First-principles data

aluminium antimonide by GW (G0W0 from PBE) -> calculated bandgap energy 1.68 eV [experiment: band gap = 1.65 eV (300 K)]
monoclinic MoSSe (space group #12) by BLYP -> calculated bandgap energy 0.79 eV [experiment: MoSSe (Janus 1H monolayer, P3m1): optical gap = 1.75 eV (monolayer, 77 K, photoluminescence)]
tetragonal protactinium(IV) bromide (space group #141) by PBEsol -> calculated bandgap energy 0.00 eV
L10 MnGa (space group P4/mmm), (110) surface, 7.5 Å film by PW91 -> calculated bandgap energy 0.00 eV